{"compound": "TaIr", "space_group": "P4/mmm", "method": "r²SCAN+SOC", "D(E) averaged from about 0.2 eV below to about 0.2 eV above E_F [states/eV per atom]": 0.729, "average v_F [10⁵ m/s]": 6.238}
{"compound": "Al2Mo3W2", "space_group": "R-3m, no. 166", "method": "HSEsol", "atomic volume [Å^3/atom]": 15.2}
{"compound": "CaSn2O3", "space_group": "Pnma", "method": "r²SCAN+D3(BJ)", "electron band mass [m0]": 0.52}
{"compound": "Na2Ge3P3", "space_group": "P-1", "system": "Mg substituting for Na (12-fold site), 1 in 8", "method": "LDA", "calculated widest gap in the density of states around E_F [eV]": 0.648, "calculated energy gap between occupied and unoccupied states [eV]": 0.000}
{"compound": "ordered MgSn0.5Si0.5P2", "space_group": "I-4, no. 82", "method": "MACE-MPA-0 (machine-learned potential)", "Hill shear modulus [GPa]": 28.66, "polycrystalline Young's modulus (Hill) [GPa]": 76.53, "single-crystal elastic constant C11 [GPa]": 107.7, "single-crystal elastic constant C12 [GPa]": 64.96, "single-crystal elastic constant C13 [GPa]": 64.61, "single-crystal elastic constant C33 [GPa]": 94.60}
{"compound": "Co6Al3Ga5", "space_group": "Pm", "method": "r2SCAN", "mean bond length at the Ga site for 11-fold coordination [angstrom]": 2.600, "mean bond length at the Al site for 11-fold coordination [angstrom]": 2.612}
{"compound": "AgAlS2", "space_group": "Pna21, no. 33", "system": "(100) facet, t_film = 16.4 Å", "experimental value": "bulk AgAlS2 (I-42d): band gap 3.13 eV (single crystal, room-temperature gap)", "method": "LDA", "calculated minimum direct band gap [eV]": 1.672}
{"compound": "Cs2TiBr5I", "space_group": "I4mm", "method": "LDA", "remark": "doubtful", "electron band mass [m0]": 2.21}